How well do first-principles methods describe SrCuN (Pnma)?

Volume. Calculations give 17.51 Å³/atom with r2SCAN+rVV10 and 17.74 Å³/atom with r²SCAN. Experiment gives 17.92 Å³/atom (diffraction).